Calculated properties

[r2SCAN meta-GGA] Li4CuPBrCl (space group Imm2): harmonic mean of the directional hole effective masses = 0.848 m₀
[r2SCAN meta-GGA] TaRuIrCu (space group Pmmm): enthalpy of formation = -0.32 eV per atom
[OFR2] NiAs-type BeTe (space group P6_3/mmc): enthalpy of formation = 0.05 eV per atom
[SCAN+rVV10] GeSn2Se6 (space group C2/m): enthalpy of formation = -0.26 eV per atom
[GGA-PBEsol] CaAuP (space group P63/mmc): enthalpy of formation = -0.93 eV per atom
[r2SCAN meta-GGA] Rh5Au (space group P4/mmm): lowest ω_opt(Γ) (< 0 if imaginary) = 72.67 1/cm
[HSE06 hybrid DFT] CsNa2Bi (space group Pmmn), at 3 GPa (remark: doubtful: the result may have an error that comes from the set-up or the analysis): lowest ω_opt(Γ) (< 0 if imaginary) = 39.43 1/cm
[r²SCAN+D3(BJ)-ATM] monoclinic Cu2GeS3 (space group Cc), +1.5% biaxial strain in the (001) plane: average volume per atom = 18.4 A^3/atom
[SevenNet-l3i5 (machine-learned potential)] ZrVBi (space group I4/mmm): average volume per atom = 22.0 A^3/atom
[DFT-LDA] rock-salt TiC (space group Fm-3m), +1.5% uniaxial strain along [001]: average volume per atom = 9.7 A^3/atom [experiment: unstrained TiC (Fm-3m): volume 10.13 Å³/atom (diffraction)]
[optPBE-vdW] Hf3Cu (space group P4/mmm), on the lattice of Hf3Pd (remark: without LO-TO splitting): maximum zone-center phonon frequency (no LO-TO splitting) = 148 1/cm
[r2SCAN meta-GGA] LaPtGe (space group P63/mmc): crystallographic density D_x = 9.771 g/cc, average nearest-neighbor distance = 2.762 Å, a-axis length = 4.332 Å, lattice parameter c = 8.502 Å, Pt-site bond length averaged over the 3 nearest neighbours = 2.501 Å
[PET-OMAD-S (machine-learned potential)] In4BP5 (space group R3m): enthalpy of formation = 0.01 eV per atom
[GGA-PBEsol] Ba3WO6 (space group R-3): average volume per atom = 18.1 A^3/atom
[rMS-RPBEl] beta-TeO3, -1.6% biaxial strain in the (10-10) plane: calculated direct band gap = 1.588 eV
[DFT-LDA] B3As2Sb (space group P-4m2), on the lattice of B3P2Sb: calculated energy band gap = 0.61 eV